crystal	symmetry	method	elastic Debye temperature θ_D [K]	measured
LiNbO3-type magnesium titanium trioxide	R3c	N12	703.1	MgTiO3 (R-3): Debye temperature 687 K (from elastic constants, from the density and sound velocities measured by Liebermann)
monoclinic BaSrBi2S5	Cm	PET-OMAD-S (machine-learned potential)	206.2	-
monoclinic Cu2ZnSiO4	C2/m	GGA-PBEsol	503.9	-
tetragonal Cs2SiCl4Br2	I4/mmm	DFT-LDA	170.6	-
Mg4CdTe5	I-4m2	GGA-PBEsol	176.5	-
cubic Sr6AlFeO2	Fm-3m	SevenNet-l3i5 (machine-learned potential)	244.3	-
La2Mn2O3Te2	Immm	GGA-PBEsol	308.9	-
Na2PbGeCl6	R3	GGA-PBEsol	151.6	-
MgAl2Se4	I-4	GGA-PBEsol	254.2	-
cubic ordered Cs0.5K0.5TaO3	Fm-3m	GGA-PBEsol	562.0	-
orthorhombic indium(II) selenide (InSe)	Pnnm	r²SCAN	190.4	InSe (hexagonal): Debye temperature 190 K
SrH2SnO2BrCl	Cm	GGA-PBEsol	229.2	-
cubic Cs2ZnGeCl6	Fm-3m	GGA-PBEsol	236.1	-
trigonal ordered Cd0.75Mg0.25S0.5Se0.5	P3m1	GGA-PBEsol	208.1	-
tetragonal Al3NP2	P-4m2	GGA-PBEsol	594.7	-
Rb4HIBr2	P2/m	optB88-vdW	139.5	-
Li2LaYTe4	P2/m	GGA-PBEsol	202.8	-
orthorhombic BaCu4As2	Cmmm	GGA-PBEsol	259.1	-
hexagonal TiZnAl	P-6m2	GGA-PBEsol	549.7	-
orthorhombic Zr2Ta2CoIrSi4	C222	MACE-MPA-0 (machine-learned potential)	314.5	-
trigonal ordered Cd0.125Hg0.125Zn0.75S	P3m1	GGA-PBEsol	290.5	-
rhombohedral BaPdAgIn	R3m	GGA-PBEsol	187.0	-
Zn4SSe2Te	R3m	GGA-PBEsol	272.0	-
monoclinic CaGa2SiPN3	Cm	SevenNet-0 (machine-learned potential)	360.5	-